* Ba2O9SrTi3 (P4mm), -2.4% biaxial strain in the (001) plane, other dimensions held: revPBE calculated bandgap energy 1.8 eV
* ordered Cd0.25Hg0.25Zn0.5Te (I-4), +0.75% uniaxial strain along [110]: PBE+D3(BJ) calculated bandgap energy 0.5 eV
* Ga2InLu2N7Sc2 (Imm2): PBE calculated bandgap energy 1.0 eV
* ordered Cd0.4Zn0.6O (R3m): PBEsol+D3(BJ) calculated bandgap energy 0.0 eV [observed: Cd0.4Zn0.6O (alloy, wurtzite, P63mc): optical gap = 2.95 eV (direct, electrodeposited polycrystalline film, optical transmission)]
* 6H-cadmium diiodide (P-3m1), -3% biaxial strain in the (0001) plane: HSE06@PBE calculated bandgap energy 2.8 eV [observed: unstrained CdI2 (phase not stated): band gap = 3.48 eV]
* CoIr2NiSi4 (Pm), -1% biaxial strain in the (001) plane: PBE calculated bandgap energy 0.0 eV
* AgCoCu2 (C2/m): PBEsol calculated bandgap energy 0.0 eV
* CrCuSeTe (P3m1), +1.6% uniaxial strain along [0001]: LDA calculated bandgap energy 0.0 eV
* CoF6Ti (Fm-3m), -4.5% biaxial strain in the (001) plane, other dimensions held: HSE06 (remark: not the ground state) calculated bandgap energy 2.9 eV
* FSbSe2Sr (P4/nmm), +2.4% biaxial strain in the (001) plane: HSE06 (remark: doubtful: the step to a band edge, which was taken from another method's bands, may not hold here) calculated bandgap energy 0.2 eV
* cubic Ba2BiO6Ta (Fm-3m): HSE06@PBE calculated bandgap energy 3.8 eV [observed: Ba2BiO6Ta (R-3): band gap = 3.2 eV (film, 40 nm, optical absorption)]
* ordered MgSe0.25Te0.75 (Cm): mBJ calculated bandgap energy 3.1 eV
* ordered ZnSe0.5Te0.5 (P3m1), +3% uniaxial strain along [0001]: HSE06@PBE calculated bandgap energy 1.1 eV [observed: unstrained ZnSe0.5Te0.5 (alloy, F-43m): band gap = 2.3 eV]
* InO3Sc (R3c), at 9 GPa: AM05 calculated bandgap energy 3.1 eV
* MoO6Te (P4/mbm): HSE06 calculated bandgap energy 1.4 eV
* 2H-stannic sulfide: GW (G0W0 from PBE) calculated bandgap energy 2.1 eV [observed: band gap = 2.22 eV (CdI2 type, single crystal, 300 K, indirect, allowed transitions, optical absorption)]
* MgNi3O4 (Pm-3n): PBEsol calculated bandgap energy 0.0 eV
* ordered PbGe0.5Sn0.5 (P3m1), at 3 GPa: r²SCAN calculated bandgap energy 0.0 eV
* ordered Mg0.5Cd0.5Se (P3m1): PBEsol0 calculated bandgap energy 2.8 eV
* ordered In0.75Ga0.25Te (P3m1): r2SCAN+D4 calculated bandgap energy 0.4 eV
* BiCrMoSb3 (Pm), -2.4% uniaxial strain along [100]: PW91 calculated bandgap energy 0.0 eV
* Al3AsNP (P3m1), -2.4% biaxial strain in the (0001) plane, other dimensions held: HSE06 calculated bandgap energy 0.0 eV
* NiPS3 (C2/m), +1% biaxial strain in the (001) plane: LDA calculated bandgap energy 0.3 eV [observed: unstrained NiPS3 (C2/m): band gap = 1.6 eV]
* Ge4SSeTe2 (C2/m): WC (remark: doubtful: the gap is so narrow that the bands may be crossed or inverted) calculated bandgap energy 0.0 eV